First-principles data

FeNi [P$\bar{6}$m2] | PET-OMat-S (machine-learned potential) | V/N: 10.4 Å3/atom; vs experiment: FeNi (P4/mmm): volume = 11.49 Å³/atom (diffraction)
rubidium bromide [Pm$\bar{3}$m], (110) facet, t$_{film}$ = 22.4 Å | HSE06@PBE | ionization energy: 6.05 eV
gallium phosphide, S$_{\mathrm{P}}$ defect, 1 of 16 replaced | PBE | substitutional energy: 0.70 eV
PdScSb, (110)-oriented film, roughly 9 angstroms thick, using the ordered phase's crystallographic axes, outermost antimony atoms replaced by cadmium | PBEsol | work function φ: 3.96 eV